Calculated properties

1. Nb1 O8 Ta2 W1 [P2/m, monoclinic]: DFT (PBEsol) density of electronic states g(E) within roughly 0.4 eV on either side of the Fermi level 0.442 states/eV per atom
2. Ag1 Ti2 [I4/mmm, tetragonal], at 1.5 GPa: EAM (force field) cell volume per atom 17.6 A^3/atom
3. P1 Ti1 [P6̄m2, hexagonal]: DFT (r2SCAN) net magnetic moment μ 0.43 μ_B/atom
4. Hf2 Mg1 O5 [Cmcm, orthorhombic]: PBE0@PBE calculated Eg 7.30 eV
5. cadmoselite (CdSe), uniaxially strained by +3% along [0001]: bond-order (force field) cell volume per atom 28.0 A^3/atom; vs experimental value: unstrained CdSe (P63mc): volume = 28.05 Å³/atom (diffraction)
6. Cd5 Hg1 S3 Se3 [Cm, monoclinic], under biaxial strain of +3% in the (001) plane, other dimensions fixed: HSE06@PBE calculated Eg 1.23 eV
7. Ag2 Ni3 Sn2 [C2/m, monoclinic], uniaxially strained by -0.75% along [010]: DFT (PBE) cell volume per atom 17.6 A^3/atom
8. CuAu-type GaInP₂: GFN1-xTB (tight binding) (remark: without LO-TO splitting) highest optical phonon frequency at Γ 334 1/cm; vs experimental value: GaInP2 (alloy, F-43m): highest zone-centre phonon = 372 cm⁻¹ (infrared transmission)
9. Ni2 P2 Y1 [I4/mmm, tetragonal]: DFT (r2SCAN) cell volume per atom 13.9 A^3/atom
10. Ga2 O3 [R3m, rhombohedral]: SevenNet-0 (machine-learned potential) frequency of the lowest Γ-point optical mode (negative values denote imaginary frequencies) 116.3 1/cm
11. LuPtIn2 [P4/mmm]: DFT (PBEsol) density of electronic states g(E) within roughly 0.2 eV on either side of the Fermi level 0.536 states/eV per atom, average electron speed at the Fermi level 6.964 10⁵ m/s
12. wurtzite CdTe: DFT (PBEsol) frequency of the lowest Γ-point optical mode (negative values denote imaginary frequencies) 27.66 1/cm
13. Al1 Co1 Ga1 Pd1 [P4mm, tetragonal]: DFT (PBEsol) net magnetic moment μ 0.12 μ_B/atom
14. antiperovskite Co3SnC [Pm-3m], +1.2% biaxial strain in the (001) plane: DFT (LDA) calculated Eg 0.00 eV
15. body-centered cubic Ti: MS2 density of electronic states g(E) within roughly 0.2 eV on either side of the Fermi level 2.233 states/eV per atom, average electron speed at the Fermi level 2.970 10⁵ m/s
16. Hf1 Mo3 N4 [P3̄m1, trigonal], -3% isotropic strain within the (0001) plane: DFT (PBE) density of electronic states g(E) within roughly 0.2 eV on either side of the Fermi level 0.359 states/eV per atom, E_strain 38.39 meV per atom, half-trace of the in-plane stress tensor (compression negative) -20.17 GPa